Simulation summary

We ran rigid-ion Morse (force field) on rock-salt nickel oxide (remark: not the ground state) and found that its shear modulus (Hill average) is 116.8 GPa, its Young's modulus (Hill average) is 292.0 GPa, its elastic constant C11 is 350.3 GPa, its elastic constant C12 is 117.0 GPa, its elastic constant C44 is 116.9 GPa and its Poisson's ratio (Hill average) is 0.250. In the lab, it shows a shear modulus of 84 GPa (298 K, fully dense), a Young's modulus of 231.9 GPa (single crystal, 298 K), a C11 of 271 GPa (298 K, ultrasonic), a C12 of 125 GPa (298 K, ultrasonic), a C44 of 105 GPa (NaCl-type, 296 K) and a Poisson's ratio of 0.28 (single crystal, 298 K).
When a nanosheet of SnCdBi4Te8 is calculated with GGA-PBEsol, the calculated smallest direct gap is 0.380 eV.